Simulation summary

At the PBEsol level, orthorhombic ScPb<sub>2</sub>NbO<sub>6</sub> (Amm2, no. 38) (ε<sub>biax</sub> = -3% in the (100) plane) (remark: doubtful) shows a hole mass (harmonic mean over directions) of 0.603 m_e.
According to LDA, orthorhombic BaPbTi<sub>2</sub>O<sub>6</sub> (Pmm2, no. 25) (remark: doubtful: it includes the strain energy of another functional's geometry) has an energy of formation of -3.07 eV per atom.
When unstrained InGaP2 (alloy, F-43m) is measured, the highest zone-centre phonon is 372 cm⁻¹ (infrared transmission). At the GFN1-xTB (tight binding) level, trigonal InGaP<sub>2</sub> (P3m1, no. 156) ((0001) plane strained biaxially by -4.5%, remaining dimensions unchanged) (remark: without LO-TO splitting) shows a top optical phonon of 424 cm⁻¹.
According to PBEsol, a 2D sheet of CuZnPCl (remark: doubtful: it includes the strain energy of another functional's geometry) has an energy of formation of -0.09 eV per atom.
At the LDA level, trigonal SnSi<sub>3</sub> (P3m1, no. 156) shows a shear modulus (Hill average) of 48.37 GPa, a Young's modulus (Hill average) of 120.2 GPa, an elastic constant C11 of 146.4 GPa, an elastic constant C12 of 51.16 GPa, an elastic constant C13 of 31.34 GPa and an elastic constant C33 of 182.2 GPa.
At the GFN1-xTB (tight binding) level, monoclinic PdCo<sub>2</sub>NiSi<sub>8</sub> (C2/m, no. 12) shows a bulk modulus of 128 GPa.
Experimentally, CdZn3O4 (alloy, P63mc) has a band gap of 2.46 eV (film, near-band-edge luminescence). At the HSE06@PBE level, monoclinic CdZn<sub>3</sub>O<sub>4</sub> (Cm, no. 8) (+2% [100] uniaxial strain, lateral dimensions fixed) shows a theoretical smallest direct gap of 1.822 eV.
According to WC, orthorhombic Fe<sub>3</sub>Co<sub>2</sub>Ni (Cmmm, no. 65) has a density of states within about 0.2 eV of the Fermi level of 0.964 states/eV per atom, a spin polarisation near the Fermi level of -69.68 % and a largest spin moment on one atom of 2.822 μB.
According to PBE, monoclinic Sr<sub>2</sub>ZrRuO<sub>6</sub> (C2/m, no. 12) (uniaxial [001] strain of -2.4%) has a density of states within about 0.2 eV of the Fermi level of 0.269 states/eV per atom, a spin polarisation near the Fermi level of -98.62 %, a largest spin moment on one atom of 1.406 μB, an energy relative to the unstrained cell of 5.031 meV/atom and a uniaxial stress, positive in tension of -4.880 GPa.
According to PBEsol, trigonal Mg<sub>4</sub>CdZnO<sub>6</sub> (P-3m1, no. 164) (uniaxial [11-20] strain of -1%) has a hole mass (harmonic mean over directions) of 1.271 m_e, an energy relative to the unstrained cell of 0.837 meV/atom and a uniaxial stress, positive in tension of -2.488 GPa.
According to HSE03, orthorhombic Al<sub>2</sub>InN<sub>3</sub> (Immm, no. 71) has a theoretical band gap of 3.55 eV.
At the HSE06 level, trigonal Cd<sub>3</sub>S<sub>2</sub>Te (P3m1, no. 156) (ε<sub>biax</sub> = -1% in the (0001) plane) shows a theoretical band gap of 0.51 eV.
According to optB88-vdW, tetragonal PbBi (P4/mmm, no. 123) has a volume of 33.1 Å³ per atom.
According to MACE-MPA-0 (machine-learned potential), monoclinic ScCu<sub>2</sub>AlO<sub>4</sub> (C2/m, no. 12) has a shear modulus (Hill average) of 59.15 GPa, a Young's modulus (Hill average) of 156.7 GPa, a Poisson's ratio (Hill average) of 0.325, a longitudinal speed of sound in a polycrystal of 6.987 km/s, a transverse speed of sound in a polycrystal of 3.558 km/s and an elastic Debye temperature of 523.1 K.
According to PBEsol, tetragonal Cs<sub>2</sub>CuBiI<sub>6</sub> (P4/mmm, no. 123) has a lattice constant a of 5.985 Å, a lattice constant c of 11.49 Å, a density of 5.245 g/cm³ and a mean distance to the nearest neighbour of 3.076 Å.
At the rev-vdW-DF2 level, orthorhombic Sn<sub>2</sub>AsI (Pmc2<sub>1</sub>, no. 26) (uniaxial [001] strain of -0.8%) shows a density of states within about 0.2 eV of the Fermi level of 0.205 states/eV per atom, an energy relative to the unstrained cell of 0.191 meV/atom and a uniaxial stress, positive in tension of -0.230 GPa.